{"compound": "In₃PAs₂", "space_group": "P3m1", "method": "revPBE", "calculated band gap [eV]": 0.0, "expt.": "In3PAs2 (alloy, F-43m): band gap 0.7 eV (0 K, transmission edge and photoluminescence)"}
{"compound": "BiSbSeTe₂", "system": "2D sheet, strained +1% along both in-plane axes", "method": "PET-OMAD-S (machine-learned potential)", "lowest zone-center optical phonon frequency (negative if imaginary) [cm-1]": 38.44}
{"compound": "FeO", "space_group": "I-4m2", "system": "at 4.5 GPa", "method": "LDA", "remark": "doubtful", "volume strain ε_V [%]": -4.194}
{"compound": "orthorhombic GeS", "space_group": "Pnma", "method": "rev-vdW-DF2", "lattice constant a [Å]": 10.57, "b [Å]": 3.684, "lattice parameter c [Å]": 4.279, "crystal density [g/cm3]": 4.174, "mean nearest-neighbour distance [Å]": 2.460, "minimum distance from S to its nearest neighbors [Å]": 2.460, "expt.": "a = 10.44, b = 3.65, c = 4.3 Å (diffraction, on the paper's own axes), density 4.24 g/cm³ (orthorhombic)"}